Q: What does PET-OMAD-S (machine-learned potential) give for CsKMgS2 in P-4m2?
A: The G_VRH is 10.04 GPa, the E_VRH is 27.16 GPa, the stiffness matrix element C11 is 39.53 GPa, the stiffness matrix element C12 is 32.02 GPa, the stiffness matrix element C13 is 18.95 GPa and the stiffness matrix element C33 is 57.09 GPa.

Task: estimate the PET-OMat-S (machine-learned potential) result for YSc4N5 in R-3m.
Answer: G_VRH 140.4 GPa, E_VRH 335.8 GPa, stiffness matrix element C11 372.9 GPa, stiffness matrix element C12 94.49 GPa, stiffness matrix element C13 82.94 GPa and stiffness matrix element C33 388.9 GPa

Q: What does PET-OMAD-S (machine-learned potential) give for InGaBAs3 in P3m1?
A: The G_VRH is 32.59 GPa, the E_VRH is 84.62 GPa, the stiffness matrix element C11 is 106.0 GPa, the stiffness matrix element C12 is 47.02 GPa, the stiffness matrix element C13 is 42.24 GPa and the stiffness matrix element C33 is 163.8 GPa.

Task: estimate the PET-OMat-S (machine-learned potential) result for IrNiGe2 in P2_1/m.
Answer: G_VRH 63.66 GPa, E_VRH 166.7 GPa, Poisson's ratio (Voigt–Reuss–Hill average) 0.310, longitudinal wave velocity of the polycrystalline aggregate 4.595 km/s, speed of sound (shear waves, polycrystal) 2.413 km/s and Debye temperature (elastic) 325.5 K

Task: estimate the PET-OMAD-S (machine-learned potential) result for ZnN2H4S in P2_1.
Answer: G_VRH 17.63 GPa, E_VRH 44.09 GPa, Poisson's ratio (Voigt–Reuss–Hill average) 0.250, longitudinal wave velocity of the polycrystalline aggregate 4.420 km/s, speed of sound (shear waves, polycrystal) 2.550 km/s and Debye temperature (elastic) 392.4 K

Task: estimate the MACE-MPA-0 (machine-learned potential) result for TaTi3Si2Ge2 in Pmmm.
Answer: G_VRH 49.42 GPa, E_VRH 132.7 GPa, Poisson's ratio (Voigt–Reuss–Hill average) 0.342, longitudinal wave velocity of the polycrystalline aggregate 5.454 km/s, speed of sound (shear waves, polycrystal) 2.672 km/s and Debye temperature (elastic) 356.2 K

Q: What does PBE give for wurtzite BP?
A: The G_VRH is 163.0 GPa, the E_VRH is 366.4 GPa, the stiffness matrix element C11 is 402.9 GPa, the stiffness matrix element C12 is 56.78 GPa and the stiffness matrix element C13 is 22.84 GPa.
In experiments on BP (F-43m), the shear modulus is 136 GPa and the Young's modulus is 324 GPa.

Task: estimate the PET-OMat-S (machine-learned potential) result for rocksalt ZnTe in Fm-3m.
Answer: G_VRH 27.15 GPa, E_VRH 70.17 GPa, stiffness matrix element C11 103.5 GPa, stiffness matrix element C12 32.73 GPa, stiffness matrix element C44 22.70 GPa and Poisson's ratio (Voigt–Reuss–Hill average) 0.292
As measured, ZnTe (F-43m) has a shear modulus of 23 GPa (polycrystal, 298 K), a Young's modulus of 60 GPa (polycrystal, 298 K) and a Poisson's ratio of 0.3 (isotropic average of measured elastic constants).

Task: estimate the MACE-MPA-0 (machine-learned potential) result for ScYN2 in P3m1 (remark: doubtful).
Answer: G_VRH 54.09 GPa, E_VRH 143.1 GPa, stiffness matrix element C11 171.8 GPa, stiffness matrix element C12 129.1 GPa, stiffness matrix element C13 83.80 GPa and stiffness matrix element C33 279.2 GPa

Task: estimate the PBE result for TaVN2 in P-6m2.
Answer: G_VRH 236.6 GPa, E_VRH 571.8 GPa, stiffness matrix element C11 608.2 GPa, stiffness matrix element C12 186.1 GPa, stiffness matrix element C13 132.0 GPa and stiffness matrix element C33 838.6 GPa

Q: What does MACE-MPA-0 (machine-learned potential) give for NbZrSnO6 in P3m1?
A: The G_VRH is 69.49 GPa, the E_VRH is 179.4 GPa, the stiffness matrix element C11 is 253.5 GPa, the stiffness matrix element C12 is 82.09 GPa, the stiffness matrix element C13 is 109.7 GPa and the stiffness matrix element C33 is 185.2 GPa.

Q: What does PET-OMat-S (machine-learned potential) give for V2MoNiSi2 in R3m?
A: The G_VRH is 34.12 GPa, the E_VRH is 95.56 GPa, the stiffness matrix element C11 is 212.2 GPa, the stiffness matrix element C12 is 158.4 GPa, the stiffness matrix element C13 is 102.5 GPa and the stiffness matrix element C33 is 288.9 GPa.

Task: estimate the MACE-MPA-0 (machine-learned potential) result for PbGeSeTe in R3m.
Answer: G_VRH 15.25 GPa, E_VRH 39.19 GPa, stiffness matrix element C11 61.26 GPa, stiffness matrix element C12 20.09 GPa, stiffness matrix element C13 21.87 GPa and stiffness matrix element C33 34.12 GPa

Q: What does PBEsol give for ordered Al0.5Ga0.5N in P3m1?
A: The G_VRH is 112.3 GPa, the E_VRH is 282.8 GPa, the stiffness matrix element C11 is 361.1 GPa, the stiffness matrix element C12 is 132.4 GPa and the stiffness matrix element C13 is 98.65 GPa.

Task: estimate the PBEsol result for cubic KAlO2.
Answer: G_VRH 36.67 GPa, E_VRH 97.53 GPa, stiffness matrix element C11 113.0 GPa, stiffness matrix element C12 86.72 GPa and stiffness matrix element C44 70.60 GPa

Q: What does MACE-MPA-0 (machine-learned potential) give for SiSn in P63mc?
A: The G_VRH is 26.74 GPa, the E_VRH is 70.71 GPa, the stiffness matrix element C11 is 101.2 GPa, the stiffness matrix element C12 is 52.46 GPa, the stiffness matrix element C13 is 42.83 GPa and the stiffness matrix element C33 is 117.7 GPa.

Q: What does rSCAN give for half-Heusler TiNiSn?
A: The G_VRH is 76.98 GPa, the E_VRH is 194.7 GPa, the stiffness matrix element C11 is 247.9 GPa, the stiffness matrix element C12 is 82.74 GPa and the stiffness matrix element C44 is 73.45 GPa.
In experiments on TiNiSn (F-43m), the shear modulus is 67.5 GPa (half-Heusler, isotropic polycrystal, printed as c44, RUS) and the Young's modulus is 171.6 GPa.

Task: estimate the EAM (force field) result for fcc Cu.
Answer: G_VRH 47.99 GPa, E_VRH 129.0 GPa, stiffness matrix element C11 170.1 GPa, stiffness matrix element C12 121.8 GPa, stiffness matrix element C44 75.85 GPa and Poisson's ratio (Voigt–Reuss–Hill average) 0.344
In the lab, it shows a shear modulus of 44 GPa (approximate), a Young's modulus of 125 GPa (fcc), a C11 of 168 GPa (single crystal, 300 K), a C12 of 121.4 GPa (cubic, single crystal, 298 K), a C44 of 75.4 GPa (single crystal, 298 K, adiabatic) and a Poisson's ratio of 0.35 (fcc, 293 K).

Task: estimate the MACE-MPA-0 (machine-learned potential) result for Sc2GaAlO6 in R3.
Answer: G_VRH 84.42 GPa, E_VRH 220.1 GPa, stiffness matrix element C11 322.0 GPa, stiffness matrix element C12 149.7 GPa, stiffness matrix element C13 110.4 GPa and stiffness matrix element C33 300.6 GPa

Task: estimate the MACE-MPA-0 (machine-learned potential) result for TiMo3 in R-3m.
Answer: G_VRH 85.05 GPa, E_VRH 229.0 GPa, stiffness matrix element C11 362.6 GPa, stiffness matrix element C12 192.4 GPa, stiffness matrix element C13 199.4 GPa and stiffness matrix element C33 331.9 GPa

Task: estimate the PET-MAD-S 1.6 (machine-learned potential) result for HfNbAlC in P-3m1 (P-3m1 chemical order, 17% hetero-pairs).
Answer: G_VRH 110.3 GPa, E_VRH 265.1 GPa, stiffness matrix element C11 291.4 GPa, stiffness matrix element C12 60.61 GPa, stiffness matrix element C13 97.59 GPa and stiffness matrix element C33 240.8 GPa

Task: estimate the PET-OMat-S (machine-learned potential) result for TaNbAs2 in Imm2.
Answer: G_VRH 90.52 GPa, E_VRH 230.3 GPa, Poisson's ratio (Voigt–Reuss–Hill average) 0.272, longitudinal wave velocity of the polycrystalline aggregate 5.400 km/s, speed of sound (shear waves, polycrystal) 3.022 km/s and Debye temperature (elastic) 384.0 K

Q: What does PET-OMat-S (machine-learned potential) give for Fe3NiO4 in Pmmm?
A: The G_VRH is 54.16 GPa and the E_VRH is 144.3 GPa.

Q: What does rigid-ion Morse (force field) give for ordered Ge0.5Si0.5O2 in P-42_1m?
A: The G_VRH is 157.4 GPa, the E_VRH is 399.7 GPa, the stiffness matrix element C11 is 447.1 GPa, the stiffness matrix element C12 is 158.7 GPa, the stiffness matrix element C13 is 210.0 GPa and the stiffness matrix element C33 is 597.2 GPa.